Calculated properties

Task: estimate the r2SCAN+rVV10 result for SmIrSb (Pnma).
Answer: bulk modulus 136 GPa

Q: What does r2SCAN+rVV10 give for the (100) surface of Ba2Cu2ThS5 (C2/m)?
A: The E_surf is 0.68 J m-2.

Task: estimate the r2SCANh result for Ca2CuBe2P3 (P63/mmc).
Answer: V/N 17.1 Å3/atom

Q: What does PBEsol, harmonic give for Hg4TeSe2S (I-42m)?
A: The PBEsol frequency of the lowest zone-center optical mode (imaginary given as negative) is 20 cm^-1, the GGA-PBEsol frequency of the top Gamma-point phonon excluding the LO shift is 241 cm^-1, the min ωph(q) over cell-doubling q (PBEsol, < 0 if imaginary) is 16 cm^-1, the most negative imaginary-mode wavenumber calculated with the PBEsol functional (0 if none) is 0 cm^-1, the ω_max (PBEsol phonons) is 248 cm^-1 and the ⟨ωph⟩ from PBEsol is 108 cm^-1.

Q: What does r2SCAN+rVV10 give for the TlAsO4(213) surface (I41/a)?
A: The E_surf is 0.89 J m-2.

Q: What does r2SCAN give for Zr2CS MAX phase (P63/mmc)?
A: The room-temperature resistivity is 16.1 μΩ·cm.
In the lab, it shows a resistivity of 176 μΩ cm (211 MAX phase, hexagonal, ceramic, 99.2% dense, 293.15 K, four-probe).

Task: estimate the anisotropic Eliashberg theory in r2SCAN result for ScIn2S4 (R-3m).
Answer: r2SCAN superconducting critical temperature from the anisotropic Eliashberg equations 8.5 K

Task: estimate the r2SCAN result for La4IrAl (F-43m).
Answer: V/N 29.5 Å3/atom

Q: What does r2SCAN+rVV10 give for the TaSbO5(11-2) surface (C2/c)?
A: The ionization potential (IP) is 6.87 eV.

Q: What does evGW0 give for chalcopyrite GaAlAs2?
A: The theoretical energy band gap is 2.36 eV.

Q: What does r2SCAN+rVV10 give for Ba2NiZn (Amm2)?
A: The modulus of elasticity in shear is 8 GPa and the Young's modulus is 20 GPa.

Task: estimate the phonons alone in r2SCAN, at 300 K result for ScZr3N4 (Pm-3m).
Answer: electron mean free path λ at 300 K (r2SCAN) 6.7 nm

Q: What does r2SCAN give for LaF3 (P63/mmc)?
A: The V/N is 13.8 Å3/atom.
Experimentally, LaF3 (P63/mmc) has a volume of 13.70 Å³/atom (diffraction).

Task: estimate the r2SCAN+rVV10 result for YInTe2 (R-3m).
Answer: formation energy -1.14 eV atom⁻¹

Task: estimate the HSE06 result for Sm2(CN2)3 (C2/m).
Answer: formation energy -0.80 eV atom⁻¹

Q: What does r2SCAN+D4 give for Cd(H2PO2)2 (C2/c)?
A: The bulk modulus is 24 GPa.

Task: estimate the r2SCAN+rVV10 result for the SnTe3(001) surface (P21/m).
Answer: E_surf 0.27 J m-2

Task: estimate the r2SCAN result for Cu6ZnAl3 (P3m1).
Answer: density 6.21 g/cm3, decomposition energy (negative if stable) 224 meV atom⁻¹, energy of cohesion 3.55 eV atom⁻¹ and total DOS at the Fermi energy 0.34 per eV per atom

Q: What does r2SCAN give for the ScBC(0001) surface (P63/mmc)?
A: The vacuum work function is 3.81 eV.

Task: estimate the r2SCAN+U result for YCrO3 (Pnma).
Answer: theoretical energy band gap 2.99 eV

Task: estimate the PBEsol result for AuBe5-type ZrCu5 (wavelength: 633, thickness: 10).
Answer: mean absorption cross section per unit volume of a small sphere in water at wavelengths from 400 to 700 nm 16.0 μm² per μm³, mean absorption cross section per unit volume of a small sphere in water at wavelengths from 700 to 1350 nm 4.1 μm² per μm³ and mean interband contribution to Im ε between 800 and 2500 nm 49.7

Task: estimate the Kwant, on bands from HSE06 with spin-orbit coupling result for BaCaSn (Pnma).
Answer: peak forward tunneling current density 2.5 log₁₀ of A/cm², zero-bias specific tunnel resistance -4.5 log₁₀ of Ω cm² and tunnelling current density under 0.3 V reverse bias 5.8 log₁₀ of A/cm²

Task: estimate the r2SCAN+rVV10 result for CaNiIn2 (Cmcm).
Answer: formation energy -0.45 eV atom⁻¹

Q: What does r2SCAN give for the YHf2N3(10-11) surface (P-3m1)?
A: The vacuum work function is 2.54 eV.

Q: What does r2SCAN+rVV10 give for Sc3SbTe3 (Pm-3m)?
A: The theoretical energy band gap is 0.00 eV.

Q: What does r2SCAN+rVV10 give for Ti3GeO8 (Cmmm)?
A: The magnetic moment is 0.00 Bohr magnetons per atom.

Q: What does HSE06 give for RbZnBr3 (Cmc21)?
A: The theoretical smallest direct gap is 4.81 eV and the theoretical band-gap energy (incl. SOC) is 4.68 eV.

Task: estimate the HSE06 result for Mg2SnSe4 (Pnma).
Answer: theoretical energy band gap 2.36 eV

Task: estimate the HSE06 result for YInS3 (Pnma).
Answer: theoretical energy band gap 1.95 eV

Q: What does r2SCAN+U give for CuCd2(PO4)2 (P-1)?
A: The formation energy is -2.03 eV atom⁻¹.

Task: estimate the r2SCAN result for Sr10(PO4)6S (P-3).
Answer: maximum acousto-optic figure of merit M2 for longitudinal waves 0.65 10⁻¹⁵ s³/kg, highest value of the Brillouin figure n⁷p²/(ρv) 41.5 10⁻⁹ m² s/kg, dn_avg/dP 3.91 10⁻³ per GPa and maximum stress-optic coefficient 1.87 per TPa

Q: What does r2SCAN give for Y3Ge7 (Cmmm)?
A: The modulus of elasticity in shear is 42 GPa and the Young's modulus is 106 GPa.